Q: What does r²SCAN+rVV10 give for ScNbC2 (P63/mmc) (remark: doubtful: it includes the strain energy of another functional's geometry)?
A: The heat of formation is -0.71 eV per atom.

Q: What does BEEF-vdW give for CaCoCuGe2 (I-4m2)?
A: The average DOS within approximately ±0.4 eV of the Fermi level is 0.661 states/eV per atom, the spin polarization near the Fermi level is -15.07 % and the maximum local spin moment is 0.554 μ_B.

Q: What does HSE06 give for Al4InGaP4As2 (Cm)?
A: The formation energy referenced to the Cm phases of In5GaP4As2 and Al5GaP4As2 is 5.476 meV/atom.

Task: estimate the PBEsol result for a neutral phosphorus-on-iron antisite defect (11-fold site) in Fe6 P4 Zr1 (P-6m2) (33-atom cell, from the pure elements).
Answer: formation enthalpy 2.21 eV

Task: estimate the MGGAC result for a neutral vacant platinum site (next to 8 Al, 1 Ni, 4 Pt and 1 Ru) in Al5 Ni2 Pt2 Ru1 (P4mm) (40-atom cell).
Answer: average DOS within approximately ±0.4 eV of the Fermi level 0.383 states/eV per atom

Q: What does HSE06 give for Be4 O3 S1 (Imma) (remark: doubtful: the cell and its end members may not have kept one structure)?
A: The formation energy referenced to the P42/mnm phases of BeO and BeS is 226.4 meV/atom.

Q: What does HSE12 give for a (101) slab of Bi2 La1 Pd1 (about 8 Å thick (on the ordered crystal's own axes))?
A: The calculated bandgap is 0.00 eV.

Task: estimate the LDA result for a neutral tellurium-on-selenium antisite defect in Mo2 S2 Se1 Te1 (R3m) (24-atom cell).
Answer: calculated widest DOS gap near the Fermi level E_F 0.511 eV and calculated electronic gap between occupied and empty levels 0.511 eV

Task: estimate the PBEsol result for a (010) slab of As2 Ba2 Pt1 (C2/m) (6.4 Å film).
Answer: work function 3.07 eV

Q: What does HSE06 give for the (110) surface of C54 TiSi2 (Fddd) (6.2 Å film)?
A: The calculated bandgap is 0.00 eV.
When bulk TiSi2 (Fddd) is measured, the band gap is 0 eV (a metal, no gap).

Q: What does PBEsol give for a neutral vacant strontium site (9-fold site) in Bi5 Pt1 Sr8 (I-4) (28-atom cell)?
A: The average DOS within approximately ±0.4 eV of the Fermi level is 0.356 states/eV per atom.

Task: estimate the PBEsol result for substitutional magnesium on the titanium site in rhombohedral BaTiO3 (1 in 7).
Answer: ΔE_sub 5.62 eV